When ordered PdGeTe₀.₅Se₀.₅ in P2₁ is calculated with PET-OMat-S (machine-learned potential), the modulus of rigidity (Hill average) is 29.80 GPa, the E_VRH is 80.61 GPa, the νH is 0.352, the longitudinal sound speed in the polycrystalline material is 4.137 km/s, the shear sound speed (polycrystalline) is 1.974 km/s and the elastic Debye temperature θD is 241.8 K.
When TlNa₄Cl₅ in Immm is calculated with GGA-PBEsol, the modulus of rigidity (Hill average) is 12.14 GPa, the E_VRH is 31.22 GPa, the νH is 0.286, the longitudinal sound speed in the polycrystalline material is 3.539 km/s and the shear sound speed (polycrystalline) is 1.938 km/s.
When MnRh₂Si in Fm-3m is calculated with SevenNet-0 (machine-learned potential), the modulus of rigidity (Hill average) is 31.32 GPa, the E_VRH is 89.78 GPa, the C11 is 248.6 GPa, the C12 is 212.7 GPa, the C44 is 45.48 GPa and the νH is 0.433.
When NiAg₄Cu₃ in C2/m is calculated with SevenNet-0 (machine-learned potential), the modulus of rigidity (Hill average) is 25.66 GPa, the E_VRH is 71.21 GPa, the νH is 0.388, the longitudinal sound speed in the polycrystalline material is 3.854 km/s, the shear sound speed (polycrystalline) is 1.651 km/s and the elastic Debye temperature θD is 225.2 K.
When SnSO₃ in P2₁/m is calculated with SevenNet-0 (machine-learned potential) (remark: doubtful: the cell is unstable against strain in DFT), the modulus of rigidity (Hill average) is 7.77 GPa, the E_VRH is 20.11 GPa, the νH is 0.293, the longitudinal sound speed in the polycrystalline material is 2.570 km/s, the shear sound speed (polycrystalline) is 1.390 km/s and the elastic Debye temperature θD is 181.8 K.
When Rb₂Cd₂PBi in P4mm is calculated with PET-MAD-S 1.6 (machine-learned potential), the modulus of rigidity (Hill average) is 14.36 GPa, the E_VRH is 35.64 GPa, the C11 is 51.03 GPa, the C12 is 8.37 GPa, the C13 is 13.73 GPa and the C33 is 34.28 GPa.
When Ir₇Ga in Fm-3m is calculated with GFN1-xTB (tight binding), the modulus of rigidity (Hill average) is 124.3 GPa, the E_VRH is 307.0 GPa, the C11 is 311.9 GPa, the C12 is 133.4 GPa, the C44 is 155.3 GPa and the νH is 0.235.
We ran GGA-PBEsol on cubic perovskite barium metasilicate and found that its modulus of rigidity (Hill average) is 137.1 GPa, its E_VRH is 334.9 GPa, its C11 is 291.8 GPa, its C12 is 154.5 GPa and its C44 is 217.2 GPa.
When ordered Ba₀.₅Ca₀.₅Mn₂Sb₂ in Pm is calculated with PET-OMat-S (machine-learned potential) (remark: doubtful: it relaxed to a cell whose proportions differ from the given one's by over 8%), the modulus of rigidity (Hill average) is 23.12 GPa, the E_VRH is 58.16 GPa, the νH is 0.258, the longitudinal sound speed in the polycrystalline material is 3.442 km/s, the shear sound speed (polycrystalline) is 1.966 km/s and the elastic Debye temperature θD is 223.8 K.
We ran PET-OMat-S (machine-learned potential) on V9S8 in P1 and found that its modulus of rigidity (Hill average) is 64.90 GPa, its E_VRH is 161.7 GPa, its νH is 0.246, its longitudinal sound speed in the polycrystalline material is 6.432 km/s, its shear sound speed (polycrystalline) is 3.734 km/s and its elastic Debye temperature θD is 500.1 K.
Experimentally, HfN (Fm-3m) has a shear modulus of 202 GPa (cubic), a Young's modulus of 420 GPa (ceramic, 298 K, stoichiometric, porosity unknown), a C11 of 679 GPa (295 K, neutron scattering), a C12 of 119 GPa (295 K, neutron scattering), a C44 of 150 GPa (rock salt) and a Poisson's ratio of 0.25 (cubic). We ran CHGNet 0.3.0 (machine-learned potential) on delta-hafnium nitride and found that its modulus of rigidity (Hill average) is 45.01 GPa, its E_VRH is 127.3 GPa, its C11 is 324.8 GPa, its C12 is 210.0 GPa, its C44 is 38.22 GPa and its νH is 0.414.
We ran GGA-PBEsol on Sr₆CSeCl₆ in P4/mmm and found that its modulus of rigidity (Hill average) is 21.28 GPa, its E_VRH is 53.62 GPa, its C11 is 91.78 GPa, its C12 is 10.93 GPa, its C13 is 12.08 GPa and its C33 is 82.04 GPa.